Computed values

With PBEsol, we obtain for zircon-type LuVO$_4$ in I4$_1$/amd, #141 (under 6 GPa) a bulk modulus B of 176 GPa. When LuVO4 (I41/amd) is measured, the bulk modulus is 147 GPa (powder, high-pressure X-ray diffraction in methanol-ethanol).

With PBEsol, we obtain for xenotime YPO4 in I41/amd a G$_{Hill}$ of 63.90 GPa, a VRH Young's modulus of 167.4 GPa, an elastic stiffness c11 of 271.2 GPa, an elastic stiffness c12 of 31.32 GPa and an elastic stiffness c13 of 97.69 GPa.

Calculations on rutile-type SiO$_2$ with PBEsol yield a Θ$_D$ (elastic) of 1165 K. In experiments on SiO2 (P42/mnm), the Debye temperature is 1183 K (single crystal, from elastic constants, mean sound speed from measured single-crystal elastic constants).

Calculations on α-GeTe in R3m, #160 (under 3 GPa) with AM05 yield a cell volume per atom of 25 Å3/atom. Experimentally, GeTe (Fm-3m) at ambient pressure has a volume of 26.81 Å³/atom (diffraction).